DFT results

Calculations on wurtzite indium(III) antimonide (No. 186) with PBE (remark: doubtful) yield a shear modulus (Hill average) of 17.94 GPa, a Young's modulus (Hill average) of 46.27 GPa, an elastic constant C11 of 61.99 GPa, an elastic constant C12 of 28.81 GPa, an elastic constant C13 of 18.28 GPa and an elastic constant C33 of 75.36 GPa. In the lab, InSb (F-43m) shows a shear modulus of 22.1 GPa (isotropic average of measured elastic constants). In the lab, InSb (zincblende, F-43m) shows a Young's modulus of 61.9 GPa (isotropic polycrystal average).

Calculations on MgCdZnO$_3$ (No. 8) (ε = +3% along [001], all other strain components zero) with HSE06@PBE yield a theoretical band gap of 2.33 eV.

Calculations on ScIn$_3$O$_6$ (No. 146) with PBE (remark: doubtful) yield a hole mass (harmonic mean over directions) of 2.019 m_e.

Calculations on sulphur (No. 152) with vdW-DF-cx yield a bulk modulus of 16 GPa. When S (amorphous, glassy) is measured, the bulk modulus is 7.9 GPa (273 K).

Calculations on Pd$_6$SnGeSi (No. 174) with MACE-MPA-0 (machine-learned potential) yield a shear modulus (Hill average) of 38.09 GPa, a Young's modulus (Hill average) of 104.6 GPa, an elastic constant C11 of 190.3 GPa, an elastic constant C12 of 115.7 GPa, an elastic constant C13 of 122.4 GPa and an elastic constant C33 of 145.4 GPa.

With PET-OMat-S (machine-learned potential), we obtain for Ni3Cu3Sn2 (Amm2) (-4.5% biaxial strain in the (001) plane, other dimensions held) an energy relative to the unstrained cell of 60.32 meV/atom and a mean in-plane stress, positive in tension of -17.91 GPa.

With r²SCAN, we obtain for Sn$_3$PbGe$_4$Si$_4$ (No. 8) (under uniaxial strain of +1% in the [010] direction) an energy relative to the unstrained cell of 0.813 meV/atom and a uniaxial stress, positive in tension of 1.075 GPa.

With rSCAN, we obtain for rutile-type tantalum dioxide a density of states within about 0.2 eV of the Fermi level of 0.373 states/eV per atom.

With PET-OMat-S+D3(BJ) (machine-learned potential), we obtain for SrCu$_2$B$_2$O$_6$ (No. 140) (+3% biaxial strain parallel to (100)) (remark: not the ground state) a volume of 12.9 Å³ per atom. Measurements on unstrained SrCu2B2O6 (I4/mcm) find a volume of 12.25 Å³/atom (diffraction).

Calculations on potassium hexafluorotantalate(V) (KTaF6) (P42/mcm, no. 132) (on the lattice of KBiF6) with HSE06@PBE yield a theoretical smallest direct gap of 8.979 eV.

Calculations on Zn2As2O7 (C2/m) with PBE yield a formation energy of -1.23 eV per atom.

With PET-OMAD-S (machine-learned potential), we obtain for Ag$_2$CuPb (No. 31) a shear modulus (Hill average) of 22.45 GPa, a Young's modulus (Hill average) of 61.23 GPa, a Poisson's ratio (Hill average) of 0.364, a longitudinal speed of sound in a polycrystal of 3.072 km/s, a transverse speed of sound in a polycrystal of 1.421 km/s and an elastic Debye temperature of 181.3 K.

Calculations on Ga$_2$Al$_3$P$_3$As$_2$ (No. 8) (-4.5% biaxial strain parallel to (100)) with LDA yield a volume of 19.6 Å³ per atom.

Calculations on PbSnSTe (No. 12) (under uniaxial strain of -1% in the [010] direction) with LDA yield an energy relative to the unstrained cell of 0.508 meV/atom and a uniaxial stress, positive in tension of -0.581 GPa.

With LDA, we obtain for V2SiGe (Pmmm) a formation energy of -0.25 eV per atom.

Calculations on W$_4$S$_3$Se$_5$ (No. 156) (30% unlike-species pairs, P3m1 ordering) with PBE+D3(BJ) yield a volume of 18.9 Å³ per atom.

With PBE, we obtain for Nb$_4$ZrN$_5$ (No. 166) (with the lattice vectors of Hf$_4$ZrN$_5$) a density of states within about 0.2 eV of the Fermi level of 0.470 states/eV per atom.

With PBE+D3(BJ), we obtain for aluminum trichloride (No. 12) (-2.4% biaxial strain parallel to (001)) a hole mass (harmonic mean over directions) of 1.566 m_e, an energy relative to the unstrained cell of 8.092 meV/atom and a mean in-plane stress, positive in tension of -2.521 GPa.

With PBE, we obtain for MnZn4 (Im-3m) (remark: not the ground state; doubtful) a density of states within about 0.4 eV of the Fermi level of 0.727 states/eV per atom.

Calculations on HgCd$_2$STe$_2$ (No. 156) with Stillinger-Weber (force field) yield a bulk modulus of 47 GPa.

With SevenNet-l3i5 (machine-learned potential), we obtain for SnGeSi$_2$O$_8$ (No. 35) (+1.6% biaxial strain parallel to (100)) an energy relative to the unstrained cell of 8.745 meV/atom and a mean in-plane stress, positive in tension of 8.952 GPa.

With rev-vdW-DF2, we obtain for GeSiCSn (Pmm2) (at 16 GPa) a density of states within about 0.2 eV of the Fermi level of 0.226 states/eV per atom and a mean Fermi velocity of 9.293 10⁵ m/s.

With MACE-MPA-0 (machine-learned potential), we obtain for Sr$_2$RuNbO$_6$ (No. 87) ((001) plane strained biaxially by +1.5%, remaining dimensions unchanged) an energy relative to the unstrained cell of 5.934 meV/atom and a mean in-plane stress, positive in tension of 4.648 GPa.

Calculations on Eu$_2$SrCo$_6$P$_6$ (No. 71) with PBE+U yield a magnetic moment of 1.11 μB per atom.